Simulation summary

Compound & Space group & System & Functional & Remark & Ionization potential (IP) [eV] & expt. \\
\hline
Cd$_2$Zn$_3$Se$_4$Te(100) surface & Imm2 & film 4.2 angstroms in thickness & LAK & - & 5.81 & - \\
AlAs(110) surface & - & film 4.0 angstroms in thickness & HSEsol & - & 6.21 & AlAs (F-43m): ionisation energy = 6 eV \\
Y2HfSiO7 & Cm & (010) surface, 13.8 Å film & HSE06@PBE & - & 6.88 & - \\
SnGeSe$_4$ & C2/m & 2D sheet, 3-layer & PBE+D3(BJ) & - & 5.71 & - \\
TiO$_2$(10$\bar{1}$1) surface & P6$_2$22 & film 3.9 angstroms in thickness & LAK & - & 7.83 & TiO2 (anatase, I41/amd): ionisation energy = 7.3 eV (valence band maximum relative to vacuum) \\
Si(001) surface & - & 9.5 Å thick hydrogen-passivated film & DFT-PBE & - & 5.03 & - \\
skippenite (Bi$_2$Se$_2$Te) & R$\bar{3}$m & 2D sheet, 1-layer-thick film & DFT-r2SCAN & - & 6.18 & - \\
In$_2$S$_3$(0001) surface & R$\bar{3}$c & film 8.8 angstroms in thickness & HSE06@PBE & - & 7.47 & - \\
Sb4Se3Te3 & - & sheet & HSE06@PBE & doubtful & 5.38 & - \\
anti-K2NiF4-type Ca$_4$P$_2$O(100) surface & - & film 4.5 angstroms in thickness & DFT-PBEsol & - & 3.08 & - \\
HfMoO$_5$(100) surface & Pmn2$_1$ & film 5.7 angstroms in thickness & PBE0@PBE & - & 8.48 & - \\
RbBiO$_2$(001) surface & C2/c & film 10.1 angstroms in thickness & r2SCAN+D3(BJ) & - & 4.48 & - \\
2H-CuGaO2 & P63/mmc & (11-20) surface, 7.6 Å film & DFT-PBE & - & 4.77 & - \\
CsSrBr$_3$(100) surface & Pnma & film 12.6 angstroms in thickness & HSE06@PBE & - & 7.50 & - \\
Ta$_2$O$_5$(010) surface & Cmmm & film 19.5 angstroms in thickness & PBE0@PBE & - & 7.21 & - \\
NaCl-type LiH(110) surface & - & film 12.6 angstroms in thickness & rSCAN & - & 4.54 & - \\
TiSnS$_4$ & C2/m & 2D sheet, 1-layer-thick film & PBE+rVV10L & - & 6.33 & - \\
zinc-blende CdS & F-43m & (110) surface, 14.4 Å film & DFT-PBEsol & - & 5.97 & CdS (phase not stated): ionisation energy = 6.7 eV (single crystal, (110) face, 1x1 surface) \\
zircon-type BNbO$_4$(110) surface & - & film 8.8 angstroms in thickness & DFT-PBE & - & 7.93 & - \\
MoSeTe & P-3m1 & sheet, 3 layers & DFT-PBE & doubtful & 4.93 & - \\
GeSiO4 & C2221 & (110) surface, 5.0 Å film & DFT-PBE & - & 8.52 & - \\
BiSb(11$\bar{2}$0) surface & R3m & film 13.3 angstroms in thickness & DFT-PBE & - & 4.30 & - \\
t-HfO$_2$(100) surface & - & film 7.1 angstroms in thickness & DFT-PBE & - & 5.74 & - \\
Ga$_2$Al$_3$Sb$_4$As(11$\bar{2}$0) surface & R3m & film 8.7 angstroms in thickness & DFT-PBE & - & 4.80 & - \\
Si$_2$N$_2$O(010) surface & Cmc2$_1$ & film 5.5 angstroms in thickness & PBE0@PBE & - & 7.67 & - \\
Cu$_4$OSe(110) surface & P$\bar{4}$3m & film 6.6 angstroms in thickness & DFT-PBE & - & 5.13 & - \\
ordered PbTe0.25S0.25Se0.5(100) & I4/mmm & 6.2 Å film & r2SCAN+rVV10 & - & 4.33 & - \\
wurtzite BP(10$\bar{1}$0) surface & P6$_3$mc & film 11.1 angstroms in thickness & DFT-r2SCAN & - & 5.18 & - \\
Al$_4$P$_2$AsSb(010) surface & Cm & film 4.1 angstroms in thickness & DFT-PBE & - & 5.66 & - \\
InGa$_2$Sb$_3$(010) surface & Cm & film 6.7 angstroms in thickness & DFT-r2SCAN & - & 4.79 & - \\
SiGe & Ama2 & (010) surface, 11.1 Å film, hydrogen-capped & PBE0@PBE & - & 5.46 & - \\
ZnTe(110) surface & - & film 8.6 angstroms in thickness & LDA+U & - & 5.53 & ionisation energy = 5.76 eV ((110) face) \\